Calculated properties

Formula  Space group  System  Functional  Remark  Result  experiment
Ga1 In1 S1 Se1  P-6m2, no. 187  neutral vacancy on the sulfur sublattice, supercell size: 32 atoms  r2SCAN0  -  calculated largest E_g near the Fermi energy 1.766 eV; calculated E_gap (HOMO-LUMO) 1.766 eV  -
Ge1 N8 Si4 Sn1  Pm, no. 6  -  GGA-PBEsol  -  calculated largest E_g near the Fermi energy 2.724 eV; calculated E_gap (HOMO-LUMO) 2.724 eV  -
Mo2 S5 Se3 W2  -  ultrathin sheet  HSEsol  -  calculated largest E_g near the Fermi energy 2.099 eV; calculated E_gap (HOMO-LUMO) 2.099 eV  -
B1 C7 Cs1  Amm2, no. 38  -  HSE06@PBE  -  calculated largest E_g near the Fermi energy 0.649 eV; calculated E_gap (HOMO-LUMO) 0.649 eV  -
C1 Mg3 Te1  Pm-3m, no. 221  -  PW91  -  calculated largest E_g near the Fermi energy 0.847 eV; calculated E_gap (HOMO-LUMO) 0.847 eV  -
Cu2InGaO4  P-3m1  neutral Ga vacancy, 32-atom cell  HSE  doubtful  calculated largest E_g near the Fermi energy 0.450 eV  -
Al1 N2 Sc1  P3m1, no. 156  -  PBEsol0  -  calculated largest E_g near the Fermi energy 5.348 eV; calculated E_gap (HOMO-LUMO) 5.348 eV  -
cubic BaCl2  Fm-3m, no. 225  -  rVV10  -  calculated largest E_g near the Fermi energy 5.072 eV; calculated E_gap (HOMO-LUMO) 5.072 eV  -
vacancy-ordered double perovskite Cs2ZrI6  -  barium at the cesium position, Ba doping level: 25%  LDA  -  calculated largest E_g near the Fermi energy 1.885 eV; calculated E_gap (HOMO-LUMO) 0.000 eV  -
Mg4SeTe3  P-4m2  P substituting for Se, 1 in 4  GGA-PBEsol  -  calculated largest E_g near the Fermi energy 1.775 eV; calculated E_gap (HOMO-LUMO) 0.173 eV  -
Cd1 O8 W2 Zn1  P2, no. 3  -  HSE06@PBE  -  calculated largest E_g near the Fermi energy 4.682 eV; calculated E_gap (HOMO-LUMO) 4.682 eV  -
AgTcO4  I41/a  neutral Ag-on-Tc antisite, 24-atom cell  r²SCAN  -  calculated largest E_g near the Fermi energy 0.376 eV; calculated E_gap (HOMO-LUMO) 0.000 eV  -
Ge2 Hf1 O8 Zr1  C2, no. 5  neutral vacancy on the oxygen sublattice (site 2 of 2), supercell size: 24 atoms  TPSS  -  calculated largest E_g near the Fermi energy 2.852 eV; calculated E_gap (HOMO-LUMO) 2.852 eV  -
Ca3PbF8  P4/mmm  Au substituting for Pb, 1 in 4  r²SCAN  -  calculated largest E_g near the Fermi energy 3.870 eV; calculated E_gap (HOMO-LUMO) 0.000 eV  -
cubic BAs  F-43m  neutral As interstitial, 32-atom cell  PBE+D3(BJ)  doubtful: the moment doesn't fit the electron count, so bands are partly filled on this k-mesh  calculated largest E_g near the Fermi energy 0.400 eV; calculated E_gap (HOMO-LUMO) 0.000 eV  undoped BAs (zincblende, F-43m): band gap = 1.83 eV (single crystal, UV-Vis transmission)
alpha-PbO2-type SnO2  Pbcn, no. 60  fluorine at the oxygen position, F doping level: 12.5%  LDA  -  calculated largest E_g near the Fermi energy 0.339 eV; calculated E_gap (HOMO-LUMO) 0.000 eV  SnO2 (Pbcn): band gap = 3.74 eV (film, optical transmission)
Ge1 Si1  Cm, no. 8  -  GGA-PBEsol  -  calculated largest E_g near the Fermi energy 0.408 eV; calculated E_gap (HOMO-LUMO) 0.408 eV  Si0.5Ge0.5 (alloy, amorphous): optical gap = 1.45 eV (film, hydrogenated a-Si,Ge:H, about 50 at.% Ge, glow discharge, Tauc plot)
K2 Pt1 S2  C2/m, no. 12  iron at the platinum position, 1 of 7 replaced  HSEsol  -  calculated largest E_g near the Fermi energy 2.537 eV; calculated E_gap (HOMO-LUMO) 2.537 eV; total magnetization of the cell 2 Bohr magnetons; maximum local spin moment 2.005 Bohr magnetons  -
Hf2 Se6 Sn1  P-3m1, no. 164  -  PBE+D3(BJ)  -  calculated largest E_g near the Fermi energy 0.296 eV; calculated E_gap (HOMO-LUMO) 0.296 eV  -
BaPdF4  I4/mcm  -  HSE06@PBE  doubtful  calculated largest E_g near the Fermi energy 3.438 eV  -
S1 Se1 W1  P-6m2, no. 187  -  LDA  -  calculated largest E_g near the Fermi energy 0.822 eV; calculated E_gap (HOMO-LUMO) 0.822 eV  S1 Se1 W1 (P3m1): optical gap = 1.9 eV (film, 1 layer, 0 K, photoluminescence)
Al1 In1 N4 Sc2  Pmm2, no. 25  neutral vacancy on the nitrogen sublattice (site 2 of 4), biaxial ε_∥ = -1.6%, (001) plane in the ordered lattice's basis, cell size 32 atoms  GGA-PBEsol  -  calculated largest E_g near the Fermi energy 0.765 eV; calculated E_gap (HOMO-LUMO) 0.000 eV  -
Ge3 O8 Si1  P2/m, no. 10  aluminum at the silicon position, 1 of 4 replaced  GGA-PBEsol  -  calculated largest E_g near the Fermi energy 1.841 eV; calculated E_gap (HOMO-LUMO) 0.000 eV  -
Cd2SiMoO7  Cm  -  HSE06@PBE  -  calculated largest E_g near the Fermi energy 4.153 eV; calculated E_gap (HOMO-LUMO) 4.153 eV  -